Computed values

| Formula | Space group | Functional | Remark | Maximum zone-center phonon frequency (no LO-TO splitting) [cm-1] | expt. |
|---|---|---|---|---|---|
| Al2NP | Pmc21 | DFT (PBEsol) | without LO-TO splitting | 661 | - |
| RbNaTeBr6 | P312 | PET-OMat-S (machine-learned potential) | without LO-TO splitting | 191 | - |
| ZrTa2WC4 | R3m | DFT (PBEsol) | without LO-TO splitting | 682 | - |
| HfZr3Au2 | P4mm | DFT (PBEsol) | without LO-TO splitting | 208 | - |
| Ag5Cu4 | Fmm2 | DFT (PBEsol) | without LO-TO splitting | 203 | - |
| BaAl2Ti2O8 | P-3 | rigid-ion Morse (force field) | without LO-TO splitting | 913 | - |
| gadolinium scandate | P21/m | MACE-MPA-0 (machine-learned potential) | without LO-TO splitting | 587 | GdScO3 (Pnma): highest zone-centre phonon 669 cm⁻¹ (single crystal, polarized Raman scattering at room temperature) |
| BaCaCdAs2 | Cmc21 | PET-OMat-S (machine-learned potential) | without LO-TO splitting | 221 | - |
| Ag2Cu3In | Cm | SevenNet-l3i5 (machine-learned potential) | without LO-TO splitting | 203 | - |
| Ru2CoNi2Al5 | P4mm | DFT (PBEsol) | without LO-TO splitting | 394 | - |
| Co2CuAl3 | P4/mmm | DFT (PBEsol) | without LO-TO splitting | 385 | - |
| PdZn8 | I4/mmm | DFT (PBEsol) | without LO-TO splitting | 187 | - |
| RhNiCu4 | P4/mmm | MACE-MPA-0 (machine-learned potential) | without LO-TO splitting | 243 | - |
| Ag2Au2AsF | Fdd2 | SevenNet-l3i5 (machine-learned potential) | without LO-TO splitting | 201 | - |
| CrTi2ZrN4 | R3m | DFT (PBEsol) | without LO-TO splitting | 601 | - |
| TaNb2Ge6 | C222 | DFT (PBEsol) | without LO-TO splitting | 266 | - |
| Mn3Fe2Co | Cmm2 | MACE-MPA-0 (machine-learned potential) | without LO-TO splitting | 217 | - |
| Nb2W2O11 | R-3m | rVV10 | without LO-TO splitting | 1005 | - |
| SrFeCoSi2 | I-4m2 | DFT (PBEsol) | without LO-TO splitting | 421 | - |
| SrInP | P4/nmm | PET-OMat-S (machine-learned potential) | without LO-TO splitting | 311 | - |
| YNiAl4Ge2 | R-3m | SevenNet-0 (machine-learned potential) | without LO-TO splitting | 321 | - |
| MgPtAs | F-43m | PET-OMat-S (machine-learned potential) | without LO-TO splitting | 248 | - |
| Y8C4Bi | C2/m | DFT (PBEsol) | without LO-TO splitting | 464 | - |
| CsKPdH2 | I4mm | DFT (PBEsol) | without LO-TO splitting | 1701 | - |